Calculated properties

HISS predicts that Ta₂Hf₅ (I4/mmm) has a volume of 21.7 Å³/atom.
MS-B86bl predicts that ScTe (P6̄m2) has a volume of 25.6 Å³/atom. In experiments on ScTe (P63/mmc), the volume is 24.71 Å³/atom (293 K, diffraction).
DFT-r2SCAN gives LaYCu₂Ga₂ (P3̄m1) a density of states within about 0.2 eV of the Fermi level of 0.668 states/eV per atom, a Drude plasma energy (mean over directions) of 3.492 eV, a Drude plasma energy (in the basal plane) of 3.500 eV, a Drude plasma energy (along c) of 3.476 eV, a resistivity times mean free path, ρλ (mean over directions) of 18.54 10⁻¹⁶ Ω m² and a resistivity times mean free path, ρλ (in the basal plane) of 19.70 10⁻¹⁶ Ω m².
DFT-PBEsol gives Rb₂NaInI₄ (P2/m) a volume of 42.3 Å³/atom.
rev-vdW-DF2 predicts that ZrTiNi₂Ge₄ (P4mm) (external pressure of 10 GPa) has a volume of 14.5 Å³/atom.
DFT-PBEsol gives BaAu₂O₄ (I4₁/a) (uniaxial [001] strain of +2.4%, laterally clamped) an energy relative to the unstrained cell of 6.106 meV/atom and a uniaxial stress, positive in tension of 5.299 GPa.
WC predicts that NbCu₃ (Pm3̄m) has a volume of 13.3 Å³/atom.
MACE-MPA-0 (machine-learned potential) predicts that zircon DyVO₄ has a lowest optical phonon at the zone centre (negative if imaginary) of 105.8 cm⁻¹.
DFT-r2SCAN gives C15b CaMgNi₄ a lowest optical phonon at the zone centre (negative if imaginary) of 154.1 cm⁻¹.
HSEsol predicts that CsAuS2 (P4/mbm) (on the lattice of RbAuS2) has a computed smallest direct gap of 2.395 eV.
DFT-PBEsol predicts that Ta₂VC₃ (P4/nmm) has an elastic constant C33 of 668.2 GPa, an elastic constant C44 of 174.9 GPa, a Poisson's ratio (Hill average) of 0.227, a longitudinal speed of sound in a polycrystal of 7.182 km/s, a transverse speed of sound in a polycrystal of 4.268 km/s and an elastic Debye temperature of 645.8 K.
DFT-HSE06 predicts that Cu₄InSn (F4̄3m) (remark: doubtful: it includes the strain energy of another functional's geometry) has a formation energy of -0.02 eV/atom.